First-principles data

PBE run on TiZrO4 in P2/c, (001)-oriented surface, 7.6 Å thin film finished: electron affinity = 3.47 eV
LDA run on Ag2Pt3 in C2/m, Cd dopant on an Ag site, Cd doping level: 25% finished: density of states within about 0.4 eV of the Fermi level = 0.769 states/eV per atom
PBE run on InSe in Pnnm, (010) surface, 11.1 Å film finished: mean distance to the nearest neighbour = 2.714 Å, distance between the film's outermost nuclei = 8.145 Å, shortest distance between two atoms = 2.710 Å
r2SCAN+rVV10 run on MoW3S8 in Pmm2, neutral Mo-on-S antisite defect (site 2 of 4), 24-atom supercell finished: net spin moment of the cell = 2.001 μB, largest spin moment on one atom = 1.935 μB
PET-OMat-S (machine-learned potential) run on GeSi7 in Cmm2 finished: formation energy = 0.10 eV/atom
PET-OMAD-S+D3(BJ) (machine-learned potential) run on Ga2InN3 in Cmc2_1, (100)-oriented surface, 14.9 Å thin film finished: surface energy = 2.14 J/m2
LDA run on WMoN in I-4m2, (100) surface, 8.5 Å film (remark: doubtful: it includes the strain energy of another functional's geometry) finished: surface energy = 2.49 J/m2
HSE06@PBE run on HfSi2N4 in Cc, C dopant on a N site (site 1 of 4), 1/16 substitution finished: computed gap between filled and empty levels = 1.611 eV, largest spin moment on one atom = 0.188 μB
PBE run on CaF2-type NiSi2, (111)-oriented surface, 15.7 Å thin film finished: mean distance to the nearest neighbour = 2.339 Å, distance between the film's outermost nuclei = 13.93 Å, shortest distance between two atoms = 2.318 Å
SevenNet-0 (machine-learned potential) run on ScTiBiAlO6 in R3 finished: elastic constant C44 = 40.60 GPa, highest zone-centre vibration of the computed cell = 577.8 cm⁻¹
HSE06@PBE run on MoWO6 in P4cc, neutral Mo-on-W antisite defect, 32-atom supercell finished: computed widest gap near the Fermi level = 2.345 eV, computed gap between filled and empty levels = 2.345 eV
MACE-MPA-0+D3(BJ) (machine-learned potential) run on Sn2K2AsSb in P3m1, (11-20)-oriented surface, 6.5 Å thin film finished: surface energy = 0.51 J/m2
PBE run on half-Heusler ZnLiP, (110)-oriented surface, 14.2 Å thin film finished: electron affinity = 2.99 eV
PBEsol run on AlPt2Ti2As in Pmn2_1, neutral As-on-Al antisite defect, 24-atom supercell, elemental reference states finished: formation energy = 0.28 eV
PBE run on chalcopyrite CdGeAs2, (110)-oriented surface, 4.2 Å thin film (remark: doubtful: it includes the strain energy of another functional's geometry) finished: surface energy = 0.41 J/m2
EAM (force field) run on Ni2PtFe in Pmmm finished: volume = 11.5 Å³/atom
PET-OMat-S (machine-learned potential) run on ZnCdS2 in P-4m2, neutral Cd-on-S antisite defect, 32-atom supercell, elemental reference states finished: formation energy = 3.87 eV
r2SCAN+SOC run on W3MoGe4Si4 in I4mm finished: density of states within about 0.4 eV of the Fermi level = 0.146 states/eV per atom
HSE06 run on PbTe, (001) slab, ~10 Å thick, outermost Pb replaced by Sn (remark: doubtful: the step to a band edge, which was taken from another method's bands, may not hold here) finished: computed band gap = 0.72 eV
HSE06@PBE run on Ga3In9Se6Te5S in P31m (remark: doubtful: the gap is so narrow that the bands may be crossed or inverted) finished: computed band gap = 0.13 eV
PBEsol run on TiSiO4 in Cmmm, (100) surface, 15.6 Å film finished: electron affinity = 6.57 eV
PBEsol run on Cu, (111)-oriented surface, 12.4 Å thin film finished: work function = 5.00 eV [measured: work function = 4.9 eV (fcc, (111) face, STM local work function spectroscopy)]
SevenNet-0 (machine-learned potential) run on rock-salt LiBr in Fm-3m, neutral Br vacancy, Li-rich case, periodic cell with 54 atoms finished: formation energy = -1.15 eV
PBEsol run on TaScH2 in Pmmm, Bi dopant on a Sc site, 25% Bi-doped, -0.75% (001) epitaxial strain ({001} in tetragonal indexing) finished: density of states within about 0.4 eV of the Fermi level = 0.464 states/eV per atom
r2SCAN run on NbHf4C5 in I4/mmm, (110)-oriented surface, 4.6 Å thin film finished: work function = 3.04 eV
LDA run on CaCd2P2 in P-3m1, As substituting for P, 1 in 12 finished: substitution energy = -0.05 eV
r2SCAN run on Ge2STe in Cm, (010)-oriented surface, 4.0 Å thin film finished: computed band gap = 1.23 eV
PBEsol run on InAgAu in F-43m finished: volume = 21.6 Å³/atom
r2SCAN+D4 run on defect chalcopyrite CdGa2Se4 in I-4, neutral Ga vacancy (site 1 of 2), 35-atom cell finished: net spin moment of the cell = 1 μB, largest spin moment on one atom = 0.128 μB
r2SCAN+D3(BJ) run on SbAsI6 in R3, sheet, 2 layers (remark: doubtful) finished: ionization potential = 6.15 eV
LDA run on P2S3 in P-1, ultrathin sheet, layer number N = 1 finished: electron affinity = 3.73 eV
PET-OMat-S (machine-learned potential) run on GaAlAsSb in R3m finished: shear modulus (Hill average) = 32.47 GPa, Young's modulus (Hill average) = 81.39 GPa, elastic constant C11 = 105.6 GPa, elastic constant C12 = 33.52 GPa, elastic constant C13 = 26.66 GPa, elastic constant C33 = 110.0 GPa